DFT results

| formula | space group | method | volume [Å³ per atom] | experimental value |
|---|---|---|---|---|
| Rb4MnZr2Cl12 | R-3m | r2SCAN+rVV10 | 27.3 | - |
| PtTe | R-3m | r2SCAN | 23.6 | volume = 22.65 Å³/atom (diffraction) |
| KAcSn2O6 | R32 | r2SCAN | 13.6 | - |
| SrCuSbOSe2 | P21/m | r2SCAN+rVV10 | 20.8 | - |
| ZrSb | P63/mmc | r2SCAN+rVV10 | 25.3 | - |
| NbW | Cmmm | r2SCAN | 16.8 | - |
| LaAgSe2 | P-421m | r2SCAN | 28.0 | - |
| LaAgSiS4 | Ama2 | r2SCAN+rVV10 | 22.2 | - |
| CaPtGe | Pnma | r2SCAN | 19.6 | volume = 19.59 Å³/atom (diffraction) |
| CaBiO2Cl | P21/m | HSE06 | 20.0 | - |
| K2CaCdP2 | Ibam | r2SCAN | 28.4 | - |
| SrPbS2 | R-3m | r2SCAN | 27.3 | - |
| Rb2TeI2Cl4 | I4/m | r2SCAN+rVV10 | 34.4 | - |
| VReO6 | C2 | r2SCAN+rVV10 | 16.5 | - |
| InGe2Br4F3 | P-6m2 | rev-vdW-DF2 | 25.8 | - |
| Cu2BeCl4 | I-42m | r2SCAN | 20.1 | - |
| Cs2PoSeS | Imm2 | PBEsol | 35.3 | - |
| Sr(OH)2 | P-3m1 | optB86b-vdW | 12.7 | - |
| ScVPt6 | Fm-3m | r2SCAN | 15.2 | - |
| PtAg | P4/mmm | r2SCAN | 16.2 | - |
| Ra2Mo3As3 | P-6m2 | r2SCAN+rVV10 | 25.1 | - |
| Cs2IBrF2 | I4mm | r2SCAN | 32.9 | - |
| YC | C2/m | r2SCAN+rVV10 | 19.5 | - |
| CsNdNb2O7 | P4/mmm | r2SCAN | 15.6 | CsNdNb2O7 (Pmc21): volume = 15.13 Å³/atom (diffraction) |
| Y2SI2 | P-3m1 | LDA | 27.8 | - |
| NiPt2Zn | P4/mmm | r2SCAN | 13.6 | - |
| YCoNi2B2 | Cmmm | r2SCAN | 10.9 | - |
| Ga4SnS4 | I-4 | r2SCAN+rVV10 | 23.4 | - |
| CaNiSi | Pnma | r2SCAN | 16.9 | - |
| CsTaWO6 | Ima2 | r2SCAN | 15.7 | - |
| CoSc7I12 | R-3 | r2SCAN | 33.8 | - |
| TaNbSe2S4 | P21/m | r2SCAN+rVV10 | 19.7 | - |